Computed values

LDA predicts that ZrPt2S3Se3 (P3m1) (remark: doubtful: the gap is so narrow that the bands may be crossed or inverted) has a calculated smallest direct gap of 0.748 eV. Measurements on Kr (Fm-3m) at ambient pressure find a band gap of 11.6 eV (exciton series limit in absorption and reflection). ωB97X predicts that krypton (Pm-3n) (external pressure of 3 GPa) has a calculated smallest direct gap of 12.91 eV. HISS predicts that CsK3H4 (I4/mmm) ((001)-plane biaxial strain: +2.4%) has a calculated smallest direct gap of 4.008 eV. GGA-PBEsol predicts that ScAl3O6 (P-6m2) has a calculated smallest direct gap of 3.195 eV. mBJ gives RbK3Zn2As2H2 (Pm) (uniaxially strained by -1.2% along [001]) a calculated smallest direct gap of 2.927 eV. Experimentally, InGa4N5 (alloy, P63mc) has a band gap of 2.66 eV (film, 45 nm, band-edge photoluminescence peak). LDA gives InGa4N5 (R3m) a calculated smallest direct gap of 0.694 eV. HSE gives TlSeS (P21/c) a calculated smallest direct gap of 1.722 eV. HSE gives K2MgGeCl6 (R-3) a calculated smallest direct gap of 4.533 eV.